Simulation summary

Calculations on Sc<sub>4</sub>AlN<sub>5</sub> (scandium aluminum nitride) (space group R-3m) with MACE-MPA-0 (machine-learned potential) yield a volume of 10.9 Å³ per atom.
With DFT (r2SCAN), we obtain for a free-standing 2D crystal of thallium(I) iodide a computed smallest direct gap of 3.025 eV.
With DFT-PBE, we obtain for the Nb-Co-Ni compound NbCo<sub>2</sub>Ni (space group P4/mmm) (remark: doubtful) a lattice constant c of 7.085 Å.
With r²SCAN+D3(BJ), we obtain for Al2NAs (space group Pmn21) (+2% uniaxial strain along [100]) a density of states within about 0.2 eV of the Fermi level of 0.057 states/eV per atom.
With DFT (LDA), we obtain for HgGeSe2 (space group P-6m2) (remark: doubtful: it includes the strain energy of another functional's geometry) an energy of formation of 0.10 eV per atom.
Experimentally, FePS3 (C2/m) has an ordered moment of 4.52 μB (monoclinic layered, single crystal, for Fe, 2 K, single-crystal neutron diffraction). With hybrid DFT (HSE06), we obtain for iron phosphorus trisulfide (space group C2/m) a largest spin moment on one atom of 3.561 μB.
Calculations on SnGe3 (space group P3m1) with DFT (r2SCAN) (remark: doubtful) yield a density of states within about 0.2 eV of the Fermi level of 0.046 states/eV per atom.
With DFT-PBEsol, we obtain for hexagonal nickel(II) selenide (ε<sub>biax</sub> = -1% in the (0001) plane) a strain normal to the (0001) plane of 1.039 %.